When C substituting for N (site 2 of 4) in TaNb7N4 [P3m1] (1 in 16) is calculated with HSE06, the near-Fermi-level density of states (DOS, window half-width ≈ 0.4 eV) is 0.323 states/eV per atom.

When the (101) facet of Y₈InSe₄ [I4/m, no. 87] (11.3 Å film) is calculated with PBEsol, the work function is 3.09 eV.

When a neutral arsenic self-interstitial in Sc₄As₃S [Cmmm, no. 65] (32-atom cell) is calculated with r²SCAN, the near-Fermi-level density of states (DOS, window half-width ≈ 0.4 eV) is 0.241 states/eV per atom.

When the (110) surface of RhPtPd2Ga2 [Pmc21] (10.8 Å film) is calculated with r2SCAN+SOC (remark: doubtful: it includes the strain energy of another functional's geometry), the surface energy per unit area is 1.84 J m-2.

We ran HSE06 on the (110) facet of Sc₄Rh₃Cu [P4/mmm, no. 123] (6.7 Å film) (remark: doubtful: it includes the strain energy of another functional's geometry) and found that its surface energy per unit area is 1.63 J m-2.

When the (110) facet of CoPt₂Ni [P4/mmm, no. 123] (7.5 Å film) is calculated with PBEsol+DMFT, the largest long-lived d-shell local moment in the paramagnetic state is 1.859 μB and the largest instantaneous d-shell magnetic moment is 2.004 μB.

When Os substituting for Fe (site 3 of 5) in Fe10O11 [P-1] (1 in 20) is calculated with LDA (remark: not the ground state; doubtful: it includes the strain energy of another functional's geometry), the ΔE_sub is 2.36 eV.

We ran vdW-DF on antimony incorporated on the selenium sublattice (site 2 of 2) in ordered ZnS₀.₃₇₅Se₀.₂₅Te₀.₃₇₅ [Pm, no. 6] (1 in 4) (remark: doubtful: it includes the strain energy of another functional's geometry) and found that its ΔE_sub is 2.04 eV.

When ordered Ge₀.₅Sn₁.₅SiC [P1, no. 1] is calculated with PBEsol+D3(BJ) (remark: doubtful: it includes the strain energy of another functional's geometry), the enthalpy of mixing ΔH_mix from the Cm end members Ge₃Sn₃Si₂ and C₃Sn₃Si₂ is 16.17 meV per atom.

We ran PBEsol on nitrogen incorporated on the boron sublattice in Ta₂Co₆B [Fm-3m, no. 225] (1 in 4) and found that its near-Fermi-level density of states (DOS, window half-width ≈ 0.4 eV) is 0.582 states/eV per atom, its net μ_spin per cell is 0.000 μB and its highest spin magnetic moment among all atomic sites is 0.000 μB.

When Y2NiN2 [I4/mmm] is calculated with MACE-MPA-0 (machine-learned potential), the lowest Γ-point phonon frequency excluding acoustic modes (imaginary reported as negative) is 131.8 cm-1.

When ordered Cs₀.₅K₀.₅O₄Cl [R-3m, no. 166] is calculated with r²SCAN, the K0 is 17 GPa.

We ran PBEsol on NbW₄Mo [P3m1, no. 156] and found that its average volume per atom is 15.9 Å3/atom.

We ran HSE06 on the (110) facet of FeB-type zirconium monosilicide (6.6 Å film) and found that its near-Fermi-level density of states (DOS, window half-width ≈ 0.2 eV) is 0.284 states/eV per atom.

We ran HSE06 on the (100) surface of TiTa2Ge2 [P4/mbm] (10.1 Å film) and found that its calculated energy band gap is 0.00 eV.

When YNiAl₃ [Pnma, no. 62] is calculated with r²SCAN, the unit-cell parameter a is 8.119 Å, the b-axis lattice constant is 4.029 Å, the c is 10.61 Å, the mass per unit volume is 4.374 g/cm3, the average nearest-neighbor distance is 2.524 Å and the closest atom–atom distance is 2.341 Å. When YNiAl3 (Pnma) is measured, a = 8.153 Å (polycrystal, X-ray powder diffraction, on the paper's own axes).